Calculated properties

When Al2PSb (space group Pmc21, no. 26) is calculated with PET-OMAD-S (machine-learned potential), the atomic volume is 24 Å³/atom. We ran PBEsol on zinc blende cadmium(II) telluride (+1.6% uniaxial strain along [110]) and found that its atomic volume is 34 Å³/atom. Experiment gives unstrained CdTe (F-43m) a volume of 34.01 Å³/atom (diffraction). We ran HSE06 on LaIr3Zn2 (space group P6/mmm, no. 191) and found that its atomic volume is 17 Å³/atom. When Cs2ZrBr5I (space group I4mm, no. 107) (-1.6% biaxial strain in the (100) plane) is calculated with PBEsol, the atomic volume is 36 Å³/atom. When CsLiS (space group P4/nmm, no. 129) is calculated with LAK, the atomic volume is 27 Å³/atom. We ran LDA on Bi4Se4Br3Cl (space group Cm, no. 8) and found that its atomic volume is 29 Å³/atom. When Ti2NP (space group P63/mmc, no. 194) is calculated with PBEsol, the atomic volume is 12 Å³/atom. We ran vdW-DF-C09 on InGa2P2Sb (space group Cm, no. 8) and found that its atomic volume is 25 Å³/atom. When Rb4CdP2 (space group R-3m) is calculated with r2SCAN-L, the atomic volume is 40 Å³/atom. When CaCdAsH (space group P63mc) (+0.5% uniaxial strain along [11-20]) is calculated with r²SCAN, the atomic volume is 20 Å³/atom. When CuSn5 (space group Cmmm, no. 65) is calculated with r²SCAN, the atomic volume is 24 Å³/atom. We ran LDA on CaAuCuGe2 (space group I-4m2, no. 119) and found that its atomic volume is 18 Å³/atom.